Benchmark for KBiSe2 (R-3m)

Volume. Calculations give 30.53 Å³/atom with optB88-vdW, 30.57 Å³/atom with DFT-r2SCAN, 30.48 Å³/atom with DFT-HSE06, 30.13 Å³/atom with MS2, 30.45 Å³/atom with PBE0, 30.21 Å³/atom with AM05, 28.59 Å³/atom with DFT (LDA), 31.37 Å³/atom with DFT-PBE, 32.52 Å³/atom with revPBE, 29.83 Å³/atom with PBE+D3, 29.63 Å³/atom with DFT-PBEsol, 30.51 Å³/atom with revTPSS, 29.97 Å³/atom with vdW-DF3-opt2 and 33.21 Å³/atom with BLYP. Measurements give 30.22 Å³/atom (298 K, diffraction).

Lattice constant c. Calculations give 22.84 Å with vdW-DF3-opt2, 23.12 Å with DFT-HSE06, 23.27 Å with DFT-PBE, 23.15 Å with PBE0, 22.89 Å with r2SCAN+D3, 22.5 Å with DFT (LDA), 22.88 Å with DFT-PBEsol, 23.41 Å with BEEF-vdW, 23.37 Å with vdW-DF2, 23.58 Å with BLYP, 22.94 Å with revPBE+D3, 23.1 Å with DFT-r2SCAN, 23.07 Å with r2SCAN0 and 23.07 Å with r2SCANh. In the lab it is 23.029 Å (298 K, synchrotron powder diffraction).

Lattice constant a. Calculations give 4.275 Å with rev-vdW-DF2, 4.256 Å with r2SCAN+rVV10, 4.196 Å with DFT (LDA), 4.268 Å with optB86b-vdW, 4.28 Å with DFT-r2SCAN, 4.237 Å with DFT-PBEsol, 4.269 Å with PBE0, 4.256 Å with MS2, 4.226 Å with revPBE+D3, 4.268 Å with revTPSS, 4.186 Å with HSE06+D3, 4.316 Å with DFT-PBE, 4.256 Å with r2SCAN0 and 4.254 Å with r2SCAN+D3. Experiment gives 4.264 Å (298 K, synchrotron powder diffraction) and 4.264 Å (298 K, diffraction).

Band gap. Calculations give 1.09 eV with DFT-PBEsol, 0.94 eV with r2SCAN, corrected for spin-orbit coupling, 1.15 eV with optB86b-vdW, 1.19 eV with PBE+D3, 1.96 eV with GW (G0W0 from r2SCAN), 2.32 eV with PBE0, 1.75 eV with DFT-HSE06, 1.06 eV with BLYP, 1.67 eV with LAK, 1.14 eV with RPBE, 1.19 eV with r2SCAN+rVV10's gap plus its shift to 300 K, by r2SCAN's harmonic phonons, and in part a learned potential's expansion of a structure that it relaxed and DFT didn't, on the r2SCAN+rVV10 structure, 0.96 eV with r2SCAN with spin-orbit coupling, on the r2SCAN+rVV10 structure, 1.39 eV with r2SCAN-L and 1.11 eV with DFT-PBE. Experiment gives 1.09 eV (optical gap, at room temperature, by diffuse reflectance, on a powder).